Calculated properties

orthorhombic PtLaGe2 in Cmcm, No. 63 by r2SCAN meta-GGA → ΔHf -1.0 eV atom⁻¹
tetragonal ordered Ca3Si0.5Ge0.5O in P4/mmm, No. 123, 2/2 SL by DFT (PBEsol) → cell volume per atom 20 Å³/atom
monoclinic ordered Zr0.5Ti0.5Cl2Br2 in P2, No. 3, 1/1 SL by rev-vdW-DF2 → ΔHf -1.7 eV atom⁻¹
Ti2Pt3 in Cmcm by HSE06 hybrid DFT → cell volume per atom 15 Å³/atom
orthorhombic Mo6Nb4TiTa in Cmmm, No. 65, 1/1 SL by DFT-LDA (remark: doubtful: it includes the strain energy of another functional's geometry) → ΔHf -0.1 eV atom⁻¹
cubic AlSe in Fm-3m, No. 225 by MS-B86bl → cell volume per atom 20 Å³/atom
cubic TiSrO3 in Pm-3m, No. 221 by SOGGA → cell volume per atom 12 Å³/atom; vs observed: volume 11.85 Å³/atom (diffraction)
orthorhombic PtNiTa in Amm2, No. 38, 1/1 SL by EAM (force field) → G_Hill 37.23 GPa, E_VRH 104.2 GPa, highest Γ-point phonon frequency of the simulation cell 221.0 1/cm, νH 0.399, speed of sound (longitudinal, polycrystalline) 3.628 km/s, transverse elastic wave velocity in the polycrystal 1.485 km/s
monoclinic Ba2CPNBr2 in Cm, No. 8 by TASK → E_onset (α = 10 μm⁻¹) 3.982 eV, 589 nm reflectivity 9.679 %, index of refraction at 589 nm 1.903, imaginary part of the refractive index at 589 nm 0.000, index of refraction at 193 nm 1.869, imaginary part of the refractive index at 193 nm 0.435
NdPt2Ge2 in I4/mmm by DFT (PBEsol) → cell volume per atom 19 Å³/atom
monoclinic SnMgSbAs in Cc, No. 9 by PET-MAD-S 1.6+D3(BJ) (machine-learned potential) → G_Hill 18.61 GPa, E_VRH 49.22 GPa, highest Γ-point phonon frequency of the simulation cell 297.5 1/cm, νH 0.322, speed of sound (longitudinal, polycrystalline) 3.919 km/s, transverse elastic wave velocity in the polycrystal 2.008 km/s
tetragonal TlInNd2 in P4/mmm, No. 123 by TASK → calculated E_gap 0.0 eV
Mg2Ag2AsP in P4mm, 1 + 1 superlattice by r2SCAN meta-GGA → crystal density 5.595 g/cc, average nearest-neighbor distance ⟨dNN⟩ 2.647 Å, a-axis length 4.006 Å, c-axis lattice parameter 6.848 Å, average distance between P and its 9 nearest neighbours 2.767 Å, average distance between As and its 9 nearest neighbours 2.816 Å
Nb3Tl in Pm-3n by HSE06 hybrid DFT (remark: doubtful: it includes the strain energy of another functional's geometry) → ΔHf 0.1 eV atom⁻¹
NiSi2 in Fm-3m by DFT (PBEsol) → νH 0.351, speed of sound (longitudinal, polycrystalline) 6.860 km/s, transverse elastic wave velocity in the polycrystal 3.287 km/s, Debye characteristic temperature from elastic data 467.4 K
cubic Ni4IrNb in F-43m, No. 216 by r2SCAN meta-GGA → DOS within ~0.4 eV of EF 1.052 states/eV per atom